Computed values

Q: What does PBE give for rock salt scandium mononitride?
A: The formation energy is -2.01 eV/atom.
In experiments on it, the formation enthalpy is -297.9 kJ/mol, or -1.544 eV/atom (NaCl type, 298 K).

Task: estimate the r2SCAN result for ScTaO4 (P-4m2).
Answer: formation energy -3.36 eV/atom

Task: estimate the LDA result for tetragonal NaGaTe2 (I4/mcm, No. 140).
Answer: formation energy -0.57 eV/atom

Task: estimate the MACE-MPA-0 (machine-learned potential) result for orthorhombic barium germanate (P2_12_12_1, No. 19).
Answer: formation energy -2.44 eV/atom

Q: What does PBEsol give for rhombohedral ZnInPS (R3m, No. 160)?
A: The formation energy is -0.44 eV/atom.

Task: estimate the MACE-MPA-0 (machine-learned potential) result for cubic K2MgPbO4 (F-43m, No. 216).
Answer: formation energy -1.49 eV/atom

Task: estimate the SevenNet-l3i5 (machine-learned potential) result for trigonal Co3Ni2Ag (P-3m1, No. 164).
Answer: formation energy 0.13 eV/atom

Q: What does rev-vdW-DF2 give for trigonal Sc2Ge2S5 (P-3m1, No. 164)?
A: The formation energy is -1.26 eV/atom.

Q: What does rVV10 give for InGa3Te4 (P3m1)?
A: The formation energy is -0.31 eV/atom.

Task: estimate the PBEsol result for orthorhombic Ti2NF2I (Pmmm, No. 47).
Answer: formation energy -2.09 eV/atom

Q: What does r2SCAN give for trigonal ordered WS0.75Se1.25 (P3m1, No. 156) (remark: doubtful: it includes the strain energy of another functional's geometry)?
A: The formation energy is -0.69 eV/atom.

Task: estimate the SevenNet-0 (machine-learned potential) result for monoclinic Ba2LaNbO6 (C2/m, No. 12).
Answer: formation energy -3.02 eV/atom

Task: estimate the PBEsol result for CsPt2Se3 (R-3m).
Answer: formation energy -0.65 eV/atom

Q: What does PBEsol give for MgS (P63mc)?
A: The formation energy is -1.42 eV/atom.
In experiments on MgS (niningerite, Fm-3m), the formation enthalpy is -345.7 kJ/mol, or -1.791 eV/atom (298.15 K).

Task: estimate the PET-OMat-S+D3(BJ) (machine-learned potential) result for rhombohedral LaAgSeTe (R3m, No. 160).
Answer: formation energy -1.09 eV/atom

Q: What does r²SCAN+rVV10 give for orthorhombic strontium zirconium oxide (Pnma, No. 62) (remark: doubtful: it includes the strain energy of another functional's geometry)?
A: The formation energy is -3.70 eV/atom.
Experimentally, SrZrO3 (Pnma) has a formation enthalpy of -3.6634 eV/atom (298 K).

Task: estimate the r²SCAN+D4 result for trigonal ordered InSe0.75S0.25 (P3m1, No. 156).
Answer: formation energy -0.68 eV/atom

Task: estimate the LDA result for tetragonal Sr2RuSnO6 (I4/m, No. 87) (remark: not the ground state).
Answer: formation energy -2.48 eV/atom

Task: estimate the PBE result for monoclinic ordered Sc1.5Al0.5YN3 (Cm, No. 8) (remark: doubtful: it includes the strain energy of another functional's geometry).
Answer: formation energy -1.81 eV/atom

Q: What does MACE-MPA-0 (machine-learned potential) give for trigonal HfNb2CN2 (P-3m1, No. 164)?
A: The formation energy is -1.14 eV/atom.

Task: estimate the MACE-MPA-0 (machine-learned potential) result for trigonal Sn3SSeTe (P3m1, No. 156).
Answer: formation energy -0.37 eV/atom

Task: estimate the PBE result for cubic niobium stannide (Pm-3m, No. 221).
Answer: formation energy -0.08 eV/atom
In experiments on NbSn0.3333 (alloy, Pm-3n), the formation enthalpy is -21.59 kJ/mol (298 K, Knudsen effusion mass spectrometry at high temperature).

Q: What does PBEsol give for rhombohedral Bi2CoFeO6 (R3, No. 146)?
A: The formation energy is -1.23 eV/atom.

Q: What does PBEsol give for hexagonal Lu3Mn3Ga2Si (P-6, No. 174)?
A: The formation energy is -0.37 eV/atom.